Computed values

Crystal	Symmetry	System	Functional	Remark	Result	observed
BiSbSe2Te	No. 160	two-dimensional structure, 3L	HSE06@PBE	-	calculated direct band gap 0.848 eV	bulk BiSbSe2Te (tetradymite solid solution, R-3m): band gap = 0.3 eV (77 K, scanning tunneling spectroscopy)
AlAs	-	(110) surface slab, thickness ~10 Å, Sb replacing the outermost As atoms	HSE06+D3(BJ)	-	calculated direct band gap 1.716 eV	-
(100) ordered W0.5Mo0.5N surface	No. 44	5.7 Å thick film	MACE-MPA-0 (machine-learned potential)	-	surface energy per unit area 2.04 J m-2	-
Cd3Hg3SeS2Te3	No. 8	-	PET-OMat-S (machine-learned potential)	-	mean atomic volume 32.2 Å³ per atom	-
(0001) 4H-Ag surface	-	7.0 Å thick film	SCC-DFTB (tight binding)	-	density of states within about 0.2 eV of the Fermi energy 0.376 states/eV per atom	-
Co	Fm-3m	(110) surface, 5.0 Å film	PBE	-	work function Φ 4.38 eV	Co (fcc, Fm-3m): work function = 5 eV
AgCuF4	No. 14	-	PET-MAD-S 1.6 (machine-learned potential)	-	enthalpy of formation -1.54 eV per atom	-
(010) CoNiB2 surface	No. 38	8.8 Å thick film	LDA	doubtful: it includes the strain energy of another functional's geometry	surface energy per unit area 3.32 J m-2	-